Calculated properties

monoclinic Ca2Fe2N3 [C2/m, No. 12]
functional: DFT (r2SCAN)
modulus of rigidity (G): 55.7 GPa
Young's modulus E: 144 GPa
Poisson's ratio: 0.29
ρ: 4.20 g/cc
incompressibility K: 114 GPa
universal elastic anisotropy (AU): 0.68

Cu3Ag [P4/nmm]
functional: DFT (r2SCAN)
modulus of rigidity (G): 33.7 GPa
Young's modulus E: 93.7 GPa
Poisson's ratio: 0.39
ρ: 9.59 g/cc
incompressibility K: 140 GPa
universal elastic anisotropy (AU): 7.7

cubic CrMn2Co [Fm-3m, No. 225]
functional: DFT (r2SCAN)
modulus of rigidity (G): 79.7 GPa
Young's modulus E: 194 GPa
Poisson's ratio: 0.21
ρ: 7.22 g/cc
incompressibility K: 113 GPa
universal elastic anisotropy (AU): 1.4

triclinic C14H13CoNO7 [P-1, No. 2]
functional: r²SCAN+rVV10
modulus of rigidity (G): 6.4 GPa
Young's modulus E: 17.4 GPa
Poisson's ratio: 0.35
ρ: 1.88 g/cc
incompressibility K: 17.3 GPa
universal elastic anisotropy (AU): 13

monoclinic Y2SnF8 [C2/m, No. 12]
functional: DFT (r2SCAN)
modulus of rigidity (G): 37.1 GPa
Young's modulus E: 96.0 GPa
Poisson's ratio: 0.29
ρ: 5.20 g/cc
incompressibility K: 64.8 GPa
universal elastic anisotropy (AU): 2.1

orthorhombic HfSb [Cmcm, No. 63]
functional: DFT (r2SCAN)
modulus of rigidity (G): 63.5 GPa
Young's modulus E: 159 GPa
Poisson's ratio: 0.25
ρ: 10.9 g/cc
incompressibility K: 103 GPa
universal elastic anisotropy (AU): 0.78

orthorhombic VWCr [Cmcm, No. 63]
functional: DFT (r2SCAN)
modulus of rigidity (G): 109 GPa
Young's modulus E: 288 GPa
Poisson's ratio: 0.32
ρ: 11.8 g/cc
incompressibility K: 263 GPa
universal elastic anisotropy (AU): 0.29

tetragonal Ba2NiIrSi2 [P-4m2, No. 115]
functional: r²SCAN+rVV10
modulus of rigidity (G): 17.1 GPa
Young's modulus E: 43.4 GPa
Poisson's ratio: 0.27
ρ: 6.03 g/cc
incompressibility K: 29.0 GPa
universal elastic anisotropy (AU): 4.6

trigonal ZnGeTeO6 [P-31c, No. 163]
functional: DFT (r2SCAN)
modulus of rigidity (G): 67.0 GPa
Young's modulus E: 176 GPa
Poisson's ratio: 0.31
ρ: 6.19 g/cc
incompressibility K: 144 GPa
universal elastic anisotropy (AU): 1.1

tetragonal TiRh2Cu [P4/mmm, No. 123]
functional: DFT (r2SCAN)
modulus of rigidity (G): 88.8 GPa
Young's modulus E: 235 GPa
Poisson's ratio: 0.32
ρ: 9.80 g/cc
incompressibility K: 220 GPa
universal elastic anisotropy (AU): 0.75

tetragonal RbMnSb [P4/nmm, No. 129]
functional: r²SCAN+rVV10
modulus of rigidity (G): 14.4 GPa
Young's modulus E: 36.3 GPa
Poisson's ratio: 0.26
ρ: 4.68 g/cc
incompressibility K: 25.2 GPa
universal elastic anisotropy (AU): 1.3

monoclinic Dy2VO5 [P21/c, No. 14]
functional: r²SCAN+U
modulus of rigidity (G): 49.8 GPa
Young's modulus E: 131 GPa
Poisson's ratio: 0.32
ρ: 7.05 g/cc
incompressibility K: 107 GPa
universal elastic anisotropy (AU): 2.2

C12H12CaN2O8 [P21/c]
functional: r²SCAN+rVV10
modulus of rigidity (G): 10.6 GPa
Young's modulus E: 27.4 GPa
Poisson's ratio: 0.29
ρ: 1.75 g/cc
incompressibility K: 20.2 GPa
universal elastic anisotropy (AU): 2.3

Ba8P5Se [I-4]
functional: r²SCAN+rVV10
modulus of rigidity (G): 18.5 GPa
Young's modulus E: 47.5 GPa
Poisson's ratio: 0.29
ρ: 4.78 g/cc
incompressibility K: 36.8 GPa
universal elastic anisotropy (AU): 0.40

La2PdAg [P21/m]
functional: DFT (r2SCAN)
modulus of rigidity (G): 11.8 GPa
Young's modulus E: 33.1 GPa
Poisson's ratio: 0.41
ρ: 7.52 g/cc
incompressibility K: 58.7 GPa
universal elastic anisotropy (AU): 0.41

monoclinic OsOF4 [P21/c, No. 14]
functional: r²SCAN+rVV10
modulus of rigidity (G): 11.5 GPa
Young's modulus E: 28.9 GPa
Poisson's ratio: 0.25
ρ: 5.90 g/cc
incompressibility K: 17.9 GPa
universal elastic anisotropy (AU): 1.2

orthorhombic HfTaN2 [Pbcm, No. 57]
functional: DFT (r2SCAN)
modulus of rigidity (G): 185 GPa
Young's modulus E: 464 GPa
Poisson's ratio: 0.25
ρ: 14.5 g/cc
incompressibility K: 312 GPa
universal elastic anisotropy (AU): 0.17

Ru2FeAl [Fm-3m]
functional: DFT (r2SCAN)
modulus of rigidity (G): 130 GPa
Young's modulus E: 329 GPa
Poisson's ratio: 0.26
ρ: 9.03 g/cc
incompressibility K: 232 GPa
universal elastic anisotropy (AU): 0.26

Y3RuGa3 [C2/m]
functional: DFT (r2SCAN)
modulus of rigidity (G): 35.0 GPa
Young's modulus E: 91.8 GPa
Poisson's ratio: 0.31
ρ: 6.25 g/cc
incompressibility K: 81.1 GPa
universal elastic anisotropy (AU): 2.1

rhombohedral Cu3InCr8S16 [R3m, No. 160]
functional: DFT (r2SCAN)
modulus of rigidity (G): 39.8 GPa
Young's modulus E: 105 GPa
Poisson's ratio: 0.32
ρ: 4.14 g/cc
incompressibility K: 94.6 GPa
universal elastic anisotropy (AU): 0.11

monoclinic C2H8N2O7V2Zn2 [P21, No. 4]
functional: r²SCAN+U+rVV10
modulus of rigidity (G): 21.7 GPa
Young's modulus E: 56.6 GPa
Poisson's ratio: 0.30
ρ: 3.00 g/cc
incompressibility K: 45.2 GPa
universal elastic anisotropy (AU): 0.79

monoclinic FeTi4Te8 [C2/m, No. 12]
functional: r²SCAN+rVV10
modulus of rigidity (G): 30.2 GPa
Young's modulus E: 74.2 GPa
Poisson's ratio: 0.23
ρ: 6.42 g/cc
incompressibility K: 45.7 GPa
universal elastic anisotropy (AU): 0.59

orthorhombic Sc4P3Se [Cmmm, No. 65]
functional: DFT (r2SCAN)
modulus of rigidity (G): 70.8 GPa
Young's modulus E: 172 GPa
Poisson's ratio: 0.21
ρ: 3.82 g/cc
incompressibility K: 100 GPa
universal elastic anisotropy (AU): 0.30

orthorhombic BaRhPdAl5 [Imm2, No. 44]
functional: DFT (r2SCAN)
modulus of rigidity (G): 43.5 GPa
Young's modulus E: 107 GPa
Poisson's ratio: 0.23
ρ: 5.05 g/cc
incompressibility K: 62.4 GPa
universal elastic anisotropy (AU): 0.44

tetragonal SrLa2ZnO5 [I4/mcm, No. 140]
functional: DFT (r2SCAN)
modulus of rigidity (G): 49.6 GPa
Young's modulus E: 130 GPa
Poisson's ratio: 0.31
ρ: 6.36 g/cc
incompressibility K: 113 GPa
universal elastic anisotropy (AU): 0.14

monoclinic ZnMnIn4S8 [Cm, No. 8]
functional: r²SCAN+rVV10
modulus of rigidity (G): 19.6 GPa
Young's modulus E: 51.5 GPa
Poisson's ratio: 0.31
ρ: 4.29 g/cc
incompressibility K: 43.4 GPa
universal elastic anisotropy (AU): 1.2

CaRuIn4 [Pmma]
functional: DFT (r2SCAN)
modulus of rigidity (G): 21.1 GPa
Young's modulus E: 57.2 GPa
Poisson's ratio: 0.36
ρ: 7.15 g/cc
incompressibility K: 65.5 GPa
universal elastic anisotropy (AU): 6.2

orthorhombic SrCaMgSbAs [Cmc21, No. 36]
functional: r²SCAN+rVV10
modulus of rigidity (G): 25.6 GPa
Young's modulus E: 64.0 GPa
Poisson's ratio: 0.25
ρ: 3.93 g/cc
incompressibility K: 42.2 GPa
universal elastic anisotropy (AU): 0.31

trigonal HfCoCuAl [P-3m1, No. 164]
functional: DFT (r2SCAN)
modulus of rigidity (G): 78.3 GPa
Young's modulus E: 198 GPa
Poisson's ratio: 0.27
ρ: 9.28 g/cc
incompressibility K: 141 GPa
universal elastic anisotropy (AU): 0.01

rhombohedral NaInS2 [R-3m, No. 166]
functional: DFT (r2SCAN)
modulus of rigidity (G): 32.9 GPa
Young's modulus E: 81.9 GPa
Poisson's ratio: 0.24
ρ: 3.99 g/cc
incompressibility K: 51.7 GPa
universal elastic anisotropy (AU): 0.21

rhombohedral LaSc2MgCu4 [R-3m, No. 166]
functional: DFT (r2SCAN)
modulus of rigidity (G): 29.5 GPa
Young's modulus E: 76.4 GPa
Poisson's ratio: 0.30
ρ: 5.52 g/cc
incompressibility K: 59.7 GPa
universal elastic anisotropy (AU): 0.33

rhombohedral Mn2O3 [R-3, No. 148]
functional: r²SCAN+U
modulus of rigidity (G): 72.0 GPa
Young's modulus E: 190 GPa
Poisson's ratio: 0.32
ρ: 5.11 g/cc
incompressibility K: 175 GPa
universal elastic anisotropy (AU): 0.38
experimental value: Mn2O3 (Ia-3): bulk modulus 169.1 GPa (powder, synchrotron X-ray diffraction in a diamond anvil cell); Mn2O3 (bixbyite, Tl2O3 type, Ia-3): density 5.032 g/cm³ (298 K, X-ray density)